Computed values

compound	symmetry	system	measured	functional	remark	ΔE$_{f}$ [eV/atom]
orthorhombic CuCaP	No. 38	-	-	PET-OMat-S (machine-learned potential)	-	-0.84
orthorhombic SnMnSb$_{2}$O$_{8}$	No. 65	-	-	rMS-RPBEl	not the ground state; doubtful: it includes the strain energy of another functional's geometry	-1.36
monoclinic Cd$_{5}$ZnSe$_{3}$Te$_{3}$	No. 6	-	-	DFT-r2SCAN	-	-0.63
orthorhombic PtCr$_{2}$B$_{2}$	No. 71	-	-	RPA@r2SCAN	not the ground state; doubtful	-0.23
CaMnCl6	R-3	-	-	DFT (LDA)	-	-1.71
Mg2ZrSnO6	R3	-	-	TPSS	-	-2.70
tetragonal Zn$_{3}$Pt$_{4}$Ag	No. 139	-	-	DFT (LDA)	doubtful: it includes the strain energy of another functional's geometry	-0.40
Nb2MoS2Se4	P3m1	-	-	r2SCAN+D3(BJ)	-	-0.96
monoclinic C$_{18}$H$_{10}$F$_{2}$N$_{2}$	No. 14	-	-	SCAN	doubtful: it includes the strain energy of another functional's geometry	-0.19
tetragonal Pt$_{5}$CrAs	No. 123	-	-	DFT-r2SCAN	doubtful: it includes the strain energy of another functional's geometry	-0.30
rhombohedral AgLaSeTe	No. 166	-	-	GAM	doubtful: it includes the strain energy of another functional's geometry	-0.88
Ta3Ru4Cu	Pmmm	-	-	DFT-PBEsol	-	-0.28
trigonal ordered Mg$_{0.5}$Zn$_{0.5}$O	No. 156	-	-	PBEsol+D3	-	-2.16
cubic PdScLiGe	No. 215	-	-	SCAN	doubtful: it includes the strain energy of another functional's geometry	-0.62
trigonal AgLaSeSO$_{8}$	No. 156	-	-	SevenNet-l3i5 (machine-learned potential)	-	-1.48
orthorhombic BaGe$_{6}$	No. 63	-	-	DFT-PBEsol	-	-0.21
B5Al2As3Sb4	R3m	-	-	DFT-PBEsol	-	0.34
orthorhombic ZnBeTe$_{2}$	No. 33	-	-	DFT-r2SCAN	-	-0.51
MgInCl5	Immm	-	-	DFT-HSE06	-	-1.35
trigonal Cu$_{2}$CoLa$_{6}$Ba$_{3}$	No. 162	ordering with P$\bar{3}$1m symmetry, 33% of pairs unlike	-	DFT-r2SCAN	-	0.08
OsSe4	C2/m	-	-	PET-OMat-S (machine-learned potential)	-	-0.04
VPt3	P63/mmc	-	VPt3 (I4/mmm): formation enthalpy = -110 kJ/mol (direct synthesis calorimetry at 1473 K)	r2SCAN+rVV10	-	-0.50
tetragonal CoMnGe	No. 107	-	-	RPA@PBEsol	doubtful: it includes the strain energy of another functional's geometry	0.04
Mg2CdSn3O6	Cm	-	-	MACE-MPA-0+D3(BJ) (machine-learned potential)	-	-1.78